Computed values

## Mn₂Fe₂Co (Cm), (001) in-plane biaxial strain of +1.2%
SevenNet-l3i5 (machine-learned potential) results
volume: 11.0 Å³ per atom

## YbSi (Cmcm), (100) biaxial strain, ε∥ = +3%, ε⊥ = 0
PBE results
mean in-plane stress, positive in tension: 3.542 GPa

## BaSrHfTiO₆ (F4̄3m)
revPBE results
mean electron mass: 0.69 electron masses

## LuGaN₂ (P4/mmm)
PET-MAD-S 1.6 (machine-learned potential) results
volume: 11.6 Å³ per atom

## Co₉PtNi₂ (P4/mmm), (001) in-plane biaxial strain of +1.5%
PBEsol results
density of states within about 0.4 eV of the Fermi level: 1.119 states/eV per atom
spin polarisation near the Fermi level: -64.39 %
largest spin moment on one atom: 1.667 μB
energy relative to the unstrained cell: 4.036 meV/atom
mean in-plane stress, positive in tension: 3.955 GPa

## Pt3Cu3Al2 (R-3m), on the lattice of Ag3Cu3Al2
PBE results
theoretical band gap: 0.00 eV

## defect chalcopyrite cadmium aluminum sulfide (I4̄)
HSE06@PBE results
theoretical smallest direct gap: 4.026 eV
measured: band gap = 4.2 eV (tetragonal, approximate)

## K₂TaNbO₆ (P3̄1c)
PBE results
hole mass (harmonic mean over directions): 1.775 m_e

## TiNbAl₂ (Cmmm)
PBE results
density of states within about 0.2 eV of the Fermi level: 0.623 states/eV per atom
mean Fermi velocity: 4.277 10⁵ m/s

## indium(II) sulfide (I4/mcm)
PET-MAD-S 1.6 (machine-learned potential) results
volume: 25.6 Å³ per atom
measured: InS (Pnnm): volume = 23.29 Å³/atom (diffraction)

## Sb₄GaVO₁₀ (Cm)
PET-OMat-S (machine-learned potential) results
volume: 15.5 Å³ per atom

## PbSiGe2 (P3m1), -2.4% uniaxial strain along [1-100]
RPBE results
remark: doubtful: the k-mesh, or the interpolation on it, may be too coarse
density of states within about 0.2 eV of the Fermi level: 0.136 states/eV per atom

## Fe₂CoPd₃Ni₂ (Pmmm)
EAM (force field) results
remark: without LO-TO splitting
top optical phonon: 259 cm⁻¹

## strontium titanium trioxide (P4mm)
WC results
remark: doubtful: it includes the strain energy of another functional's geometry
energy relative to the R3m structure: -2.98 meV/atom

## CrMoO₆ (P4/mmm)
r²SCAN results
remark: doubtful: it includes the strain energy of another functional's geometry
energy of formation: -1.61 eV per atom

## Y2Sc2Al3N7 (R-3m)
PET-MAD-S 1.6 (machine-learned potential) results
elastic constant C44: 139.5 GPa
Poisson's ratio (Hill average): 0.226
longitudinal speed of sound in a polycrystal: 8.759 km/s
transverse speed of sound in a polycrystal: 5.211 km/s
elastic Debye temperature: 774.5 K